DFT results

- monoclinic Al2Mo3O12: r2SCANh formation energy per atom -2.44 eV per atom
- monoclinic KClO3: revTPSS a-axis lattice constant 4.752 Å, b-axis lattice constant 5.699 Å, lattice parameter c 7.342 Å, unit-cell angle β 110.17 degrees [measured: a = 4.657, b = 5.591, c = 7.099 Å (single crystal, single-crystal X-ray diffraction, on the paper's own axes)]
- mohite (Cu2SnS3): MS2 (remark: without LO-TO splitting) ω_max(Γ) 344 cm^-1
- EuO in Fm-3m: HSE06+D3 incompressibility 101 GPa [measured: bulk modulus 110 GPa (298 K)]
- Al in Fm-3m: r2SCAN+D3 average volume per atom 15.6 Å³ per atom [measured: volume 16.41 Å³/atom (diffraction)]
- rock-salt PbTe in Fm-3m: DFT-LDA a-axis lattice constant 6.380 Å [measured: a = 6.46 Å (single crystal, 300 K)]
- rock-salt ThC in Fm-3m: GGA-PBE a-axis lattice constant 5.351 Å [measured: a = 5.338 Å (NaCl type)]
- TlBiTe2 in R-3m: SCAN average volume per atom 34.9 Å³ per atom